Q: What does PBEsol+D3 give for Sr₂Cu₃O₅ in Cmmm, No. 65?
A: The density of states within about 0.4 eV of the Fermi level is 0.276 states/eV per atom.

Task: estimate the DFT (LDA) result for cesium metavanadate in Pbcm, No. 57.
Answer: volume 17.4 Å³/atom
Measurements on it find a volume of 19.11 Å³/atom (diffraction).

Q: What does hybrid DFT (HSE06) give for calcium monophosphide in P6̄2m, No. 189?
A: The calculated widest gap near the Fermi level is 1.006 eV and the calculated gap between filled and empty levels is 1.006 eV.

Task: estimate the HISS result for SrMgZnGa₂ in I4̄m2, No. 119.
Answer: density of states within about 0.4 eV of the Fermi level 0.351 states/eV per atom

Task: estimate the PET-OMat-S (machine-learned potential) result for Au-site Zn (Zn_{Au}) in PdAuAg₆ in P6̄m2, No. 187 (1/6 substitution).
Answer: substitution energy 0.06 eV

Q: What does DFT (r2SCAN) give for a (110) slab of Mg₂RhAu in Fm3̄m, No. 225 (4.5 Å thick layer)?
A: The surface energy is 1.18 J/m2.

Q: What does hybrid DFT (HSE06) give for N-site C (C_{N}) (next to 3 Ta and 3 Ti) in Ti₂TaW₂N₅ in P3m1, No. 156 (1/20 substitution)?
A: The density of states within about 0.4 eV of the Fermi level is 0.307 states/eV per atom.

Q: What does DFT (r2SCAN) give for In-site Cd (Cd_{In}) (site 1 of 2) in Ti₁₂In₃Sn in Pmmm, No. 47 (1/6 substitution)?
A: The density of states within about 0.4 eV of the Fermi level is 1.339 states/eV per atom.

Task: estimate the SOGGA result for Na substituting for Si in orthorhombic PtSi in Pnma (1 in 16).
Answer: density of states within about 0.4 eV of the Fermi level 0.231 states/eV per atom

Q: What does DFT-PBEsol give for the (11-20) surface of Cu3Al in P3m1 (5.3 Å film)?
A: The surface energy is 1.57 J/m2.

Q: What does DFT-PBEsol give for a (101̄0) thin film of WRu₅ (film thickness ca. 8 Å, Miller–Bravais indices {11-20} in the hexagonal parent, Cu substitution at the outermost Ru positions)?
A: The mean distance to the nearest neighbour is 2.576 Å, the height between the outermost atoms is 6.515 Å and the distance from a replaced site to the nearest atom of the rest of the film is 2.565 Å.

Task: estimate the SevenNet-0 (machine-learned potential) result for RuFeP₂ in Pmc2₁, No. 26 (remark: doubtful: it relaxed to a cell whose proportions differ from the given one's by over 8%).
Answer: bulk modulus 201 GPa

Task: estimate the PET-OMat-S (machine-learned potential) result for Ba₄Mg₃Cd in Im3̄m, No. 229.
Answer: formation energy -0.11 eV/atom

Q: What does HISS give for a (110) slab of Mg₂SSe in I4̄2d, No. 122 (8.2 Å thick layer)?
A: The calculated band gap is 4.36 eV.

Q: What does MS-PBEl give for PtAuGa₂ in P3̄m1, No. 164 (remark: doubtful: it includes the strain energy of another functional's geometry)?
A: The formation energy is -0.48 eV/atom.

Task: estimate the r²SCAN+D4+SOC result for the (100) surface of MgZn4Se5 in I-4 (18.0 Å film) (remark: doubtful: it includes the strain energy of another functional's geometry).
Answer: surface energy 0.89 J/m2

Task: estimate the DFT (r2SCAN) result for Bi substituting for Si in Ta2Si in I4/mcm (1 in 8).
Answer: substitution energy 5.11 eV

Task: estimate the hybrid DFT (HSE06) result for Ba₂La₂SbAs in Cmcm, No. 63.
Answer: calculated band gap 0.00 eV

Q: What does BLYP give for NbMn in Pm-3m?
A: The density of states within about 0.4 eV of the Fermi level is 0.536 states/eV per atom.

Q: What does hybrid DFT (HSE06) give for CaHgO₂ in C2/m, No. 12?
A: The volume is 17.5 Å³/atom.

Task: estimate the DFT (r2SCAN) result for Sr₂AgGa in Amm2, No. 38.
Answer: volume 31.6 Å³/atom

Task: estimate the DFT (r2SCAN) result for In-site Hf (Hf_{In}) in CuAu-ordered copper indium sulfide (1/8 substitution).
Answer: substitution energy -0.96 eV

Task: estimate the r²SCAN+D3(BJ) result for an atomically thin sheet of yttrium bromide in R3̄, No. 148 (2-layer).
Answer: ionization energy 7.87 eV

Q: What does DFT-PBEsol give for a neutral S vacancy (next to 2 Hf and 1 Mo) in SnHf2MoS8 in C2/m (24-atom cell, from the pure elements)?
A: The formation energy is 1.69 eV.